Calculated properties

## IMgS2Sc [I-4m2, No. 119]
r²SCANh results
theoretical energy band gap: 3.1 eV

## HfO9Pb3Ti2 [P4mm, No. 99]
HSE06 hybrid DFT results
theoretical energy band gap: 3.1 eV

## HfRuN2 [P-6m2], on the lattice of HfZrN2
DFT (PBE) results
theoretical energy band gap: 0.0 eV

## ordered InGa0.5Al0.5O3 [R3, No. 146], biaxially strained by +1.5% in the (11-20) plane
DFT (PBEsol) results
theoretical energy band gap: 2.0 eV

## wurtzite AsGa [P63mc, No. 186]
r²SCAN+rVV10 results
theoretical energy band gap: 1.0 eV
experimental value: AsGa (zincblende, F-43m): band gap = 1.43 eV

## SSe3SnTi, 2D slab, -2% uniaxial strain along the shortest lattice vector
HSE06 hybrid DFT results
theoretical energy band gap: 0.0 eV

## CsCl-type GaIr [Pm-3m, No. 221]
HSEsol results
theoretical energy band gap: 0.0 eV

## lonsdaleite Si
HSE06 hybrid DFT results
theoretical energy band gap: 1.0 eV
experimental value: band gap = 1.2 eV (4-layer polytype, optical transmission)

## B3 AlP, biaxially strained by -2% in the (001) plane
DFT (PBE) results
theoretical energy band gap: 1.4 eV
experimental value: unstrained AlP (F-43m): band gap = 2.45 eV (300 K, indirect absorption edge)

## CsScHf2O6 [Amm2]
r2SCAN meta-GGA results
theoretical energy band gap: 3.9 eV

## Sr3SnSe [P3m1]
GW (G0W0@PBE) results
theoretical energy band gap: 0.7 eV

## AgPb2 [P6/mmm, No. 191]
DFT (PBEsol) results
theoretical energy band gap: 0.0 eV